First-principles data

| Crystal | Symmetry | Case | Theory | Remark | Result | experiment |
|---|---|---|---|---|---|---|
| Pb3Si5 | Cm, no. 8 | - | PBEsol | - | mean distance d_avg of the 4 nearest atoms from the Pb site 2.995 Å | - |
| Al4Sb3P | P-43m, no. 215 | under uniaxial strain of +3% in the [111] direction | PBE+D3 | - | volume 27.5 Å³/atom | - |
| B2 FeV | - | constrained to the VRu lattice | PET-OMat-S (machine-learned potential) | - | G_Hill 45.41 GPa; isotropic Young's modulus in the Voigt–Reuss–Hill (VRH) scheme 122.8 GPa; elastic tensor component C11 180.3 GPa; elastic tensor component C12 117.2 GPa; elastic tensor component C44 57.96 GPa | unstrained FeV (Pm-3m): shear modulus = 65.6 GPa (ultrasonic pulse-echo) |
| MoMg2As2F | P-6m2, no. 187 | - | PBEsol | - | ΔEf -0.89 eV atom⁻¹ | - |
| NiZrGe | F-43m, no. 216 | constrained to the TiNiGe lattice | PBEsol | - | magnetic moment 0.00 μB/atom | - |
| fcc Cu | - | - | PET-MAD-S 1.6 (machine-learned potential) | - | volume 11.5 Å³/atom | volume = 11.58 Å³/atom (diffraction) |
| Pd5Ni4Co | P-6m2, no. 187 | - | PBEsol | - | volume 12.7 Å³/atom | - |
| Gd3GaO6 | Cmc21 | - | PBE+U | - | magnetic moment 2.10 μB/atom | - |
| YNa2S2F | Cmmm, no. 65 | - | SevenNet-0 (machine-learned potential) | - | softest optical mode frequency at q = 0 (negative if unstable) 62.81 cm^-1 | - |
| B2 AlRu | Pm-3m, no. 221 | (001) in-plane biaxial strain of +3% | CHGNet 0.3.0 (machine-learned potential) | without LO-TO splitting | highest phonon wavenumber at q = 0 (without LO–TO splitting) 154 cm^-1 | - |
| CrLa2CaO6 | R-3, no. 148 | - | revPBE | - | DOS within ~0.2 eV of EF 0.595 states/eV per atom; spin polarization P close to the Fermi level 100 %; highest spin magnetic moment among all atomic sites 1.890 μB | - |
| hexagonal Li3Sb | P63/mmc | - | PBEsol | - | lattice parameter along the a axis 4.643 Å; c-axis lattice parameter 8.258 Å; crystal density 3.071 g/cc; average nearest-neighbor distance ⟨dNN⟩ 2.681 Å | a = 4.71, c = 8.33 Å (DO18), density = 2.98 g/cm³ (α, Na3As type, X-ray density) |